{"formula": "BiSbTe3", "case": "sheet, +1% uniaxial strain along a shortest lattice vector", "xc": "HSEsol", "calculated minimum direct band gap [eV]": 1.399}
{"formula": "IrNi3Si2", "sg": "P-6m2", "xc": "rSCAN", "electronic density of states near the Fermi level (within about 0.2 eV) [states/eV per atom]": 0.545}
{"formula": "ordered CdS0.8Se0.2", "sg": "R3m", "case": "biaxially strained by -0.5% in the (0001) plane", "xc": "PET-OMAD-S (machine-learned potential)", "strain energy Es [meV/atom]": 0.396, "direction-averaged in-plane stress σip (positive for tension) [GPa]": -0.486}
{"formula": "MoTiAs2", "sg": "Pmc21", "case": "[001] axis strained uniaxially by +2%", "xc": "TPSS", "electronic density of states near the Fermi level (within about 0.2 eV) [states/eV per atom]": 0.462}
{"formula": "CdGeI4", "sg": "C2/m", "case": "at 4 GPa", "xc": "rev-vdW-DF2", "atomic volume [Å³/atom]": 31.2}
{"formula": "Zr3Sr4O10", "sg": "I4/mmm", "case": "[100] axis strained uniaxially by +2%", "xc": "TM", "hole effective mass mh* harmonically averaged over directions [mₑ]": 1.440}
{"formula": "TlAuCl4", "sg": "C2/m", "case": "fixed AuTlBr4 cell", "xc": "PBE0", "calculated band gap [eV]": 3.56}
{"formula": "Zr4MoGa3", "sg": "I4/mcm", "xc": "r²SCAN", "cell length a [Å]": 10.67, "lattice constant c [Å]": 5.271, "density ρ [g cm⁻³]": 7.421, "mean NN distance [Å]": 2.751, "d_min(Ga–first shell) [Å]": 2.636, "maximum distance from Ga to its first-shell neighbors [Å]": 3.049}
{"formula": "AlPd6Sb", "sg": "Amm2", "xc": "r²SCAN+SOC", "remark": "doubtful: it includes the strain energy of another functional's geometry", "E_f [eV per atom]": -0.51}
{"formula": "K2TaCl6 (potassium hexachlorotantalate(IV))", "sg": "Fm-3m", "case": "(110) biaxial strain, ε∥ = +1%, ε⊥ = 0", "xc": "r²SCAN", "mean NN distance [Å]": 2.646, "d_min(K–first shell) [Å]": 3.491, "maximum distance from K to its first-shell neighbors [Å]": 3.526}
{"formula": "ordered Hg0.2Mg0.8Se0.4Te0.6", "sg": "R3m", "case": "[11-20] axis strained uniaxially by -0.8%", "xc": "LAK", "calculated band gap [eV]": 1.26}
{"formula": "Pb2Hg4SSe5", "sg": "P3m1", "xc": "HSE", "density ρ [g cm⁻³]": 7.142, "mean NN distance [Å]": 2.711, "cell length a [Å]": 4.358, "lattice constant c [Å]": 23.23, "average Hg-site bond length (4 nearest neighbors) [Å]": 2.668}
{"formula": "CoMnB2", "sg": "Pmc21", "case": "at 4 GPa", "measured": "Co0.5Mn0.5B (alloy, Pnma) at ambient pressure: saturation moment per atom 0.4245 μB (VSM)", "xc": "r²SCAN", "magnetization M [μB/atom]": 0.56}
{"formula": "In4GaAs4Bi", "sg": "R3m", "xc": "r²SCAN", "E_f [eV per atom]": -0.31}
{"formula": "MgLi2GeS4", "sg": "I-4", "xc": "BLYP", "calculated band gap [eV]": 2.59}
{"formula": "MgAu4Ca5", "sg": "P4/mmm", "case": "[001] axis strained uniaxially by -1.2%", "xc": "GGA-PBEsol", "calculated band gap [eV]": 0.00}
{"formula": "Sn4Cu3Au", "sg": "C2/m", "xc": "LDA", "electronic density of states near the Fermi level (within about 0.2 eV) [states/eV per atom]": 0.321}
{"formula": "μ-Co7Mo6", "case": "at 3 GPa", "xc": "PBEsol+DMFT", "largest lasting magnetic moment of any d shell in the paramagnetic regime [μ_B]": 0.467, "max. instantaneous d moment [μ_B]": 1.778, "ratio of the quasiparticle effective mass to the band mass": 1.381}
{"formula": "InAgLi2", "sg": "F-43m", "xc": "GGA-PBEsol", "B0 [GPa]": 51}
{"formula": "C3H3N7O3", "sg": "P-1", "case": "+1.6% biaxial strain in the (100) plane, other dimensions held", "xc": "rVV10", "strain energy Es [meV/atom]": 0.565, "direction-averaged in-plane stress σip (positive for tension) [GPa]": 0.497}
{"formula": "P3Cl14Br", "sg": "I4/m", "case": "[110] axis strained uniaxially by -1%", "xc": "GGA-PBEsol", "remark": "doubtful", "hole effective mass mh* harmonically averaged over directions [mₑ]": 2.645}
{"formula": "InCs2Cl5", "sg": "P4/mmm", "xc": "GGA-PBEsol", "atomic volume [Å³/atom]": 34.8}
{"formula": "Lu4SrBa2O9", "sg": "R32", "case": "at 10 GPa", "xc": "HSE", "calculated band gap [eV]": 4.84}
{"formula": "SnTlSbBr6", "sg": "P312", "case": "biaxially strained by -2.4% in the (0001) plane", "xc": "r²SCAN", "atomic volume [Å³/atom]": 38.0}
{"formula": "Zn3SeTe2", "sg": "C222", "xc": "GGA-PBEsol", "density ρ [g cm⁻³]": 6.284, "mean NN distance [Å]": 2.574, "cell length a [Å]": 4.217, "b [Å]": 7.114, "lattice constant c [Å]": 9.342, "first-shell ⟨d⟩ at the Zn site [Å]": 2.574}
{"formula": "V2Mo3TiN6", "sg": "P3m1", "xc": "vdW-DF2", "electronic density of states near the Fermi level (within about 0.4 eV) [states/eV per atom]": 0.560}
{"formula": "Pd3Ni5", "sg": "P4/mmm", "xc": "GGA-PBEsol", "calculated band gap [eV]": 0.00}
{"formula": "Pt3TaSe8", "sg": "C2/m", "case": "[001] axis strained uniaxially by +1.6%", "xc": "rVV10", "atomic volume [Å³/atom]": 22.8}
{"formula": "C2Cl3N", "sg": "Cmc21", "case": "at 3 GPa", "xc": "HSE06+D3", "calculated band gap [eV]": 5.74}
{"formula": "Pd4Au4Ge", "sg": "I4/mmm", "xc": "MACE-MPA-0 (machine-learned potential)", "remark": "without LO-TO splitting", "highest optical phonon frequency at Γ [cm⁻¹]": 162}
{"formula": "Ag3Ca3AsP2", "sg": "P-6", "xc": "r²SCAN", "E_f [eV per atom]": -0.88}
{"formula": "β-digallium triselenide", "sg": "Cc", "measured": "band gap 1.98 eV (β, 300 K, electrical)", "xc": "HSE", "calculated minimum direct band gap [eV]": 2.119}